{"compound": "Al2B2N3As", "space_group": "Cm", "system": "(010) slab, 6.6 Å film", "method": "optB88-vdW", "electron affinity [eV]": 3.69}
{"compound": "Fe7Co", "space_group": "P-6m2", "method": "SevenNet-l3i5 (machine-learned potential)", "elastic constant C44 [GPa]": 98.60, "Poisson's ratio (Hill average)": 0.301, "longitudinal speed of sound in a polycrystal [km/s]": 6.582, "transverse speed of sound in a polycrystal [km/s]": 3.509, "elastic Debye temperature [K]": 527.6}
{"compound": "CaIn2O4 (calcium indium oxide)", "space_group": "Cmcm", "method": "DD-RSH-CAM", "computed widest gap near the Fermi level [eV]": 4.306, "computed gap between filled and empty levels [eV]": 4.306, "experimental value": "CaIn2O4 (orthorhombic, Pnma): band gap 3.88 eV (powder, diffuse reflectance)"}
{"compound": "ordered Cd0.5Zn0.5O", "space_group": "R3m", "system": "V_Zn (q = 0) (site 2 of 2), 32-atom cell, from the pure elements", "method": "r²SCAN+rVV10", "formation energy [eV]": 5.93}
{"compound": "BaPdCuSb2", "space_group": "P4/nmm", "system": "(100) slab, 4.7 Å film", "method": "TM", "remark": "doubtful: it includes the strain energy of another functional's geometry", "surface energy [J/m²]": 0.80}
{"compound": "Sr3V2O8", "space_group": "R-3m", "system": "Ce substituting for V, 1 in 4", "method": "DFT (PBEsol)", "substitution energy [eV]": 3.26}
{"compound": "Cs2AuBi", "space_group": "Cmcm", "system": "V_Bi (q = 0), 32-atom cell", "method": "rMS-RPBEl", "largest spin moment on one atom [μB]": 0.031}
{"compound": "LaIrAl6", "space_group": "P4/mmm", "system": "Zn_Al (9-fold site), 1 in 24", "method": "r²SCAN+SOC", "density of states within about 0.4 eV of the Fermi level [states/eV per atom]": 0.322}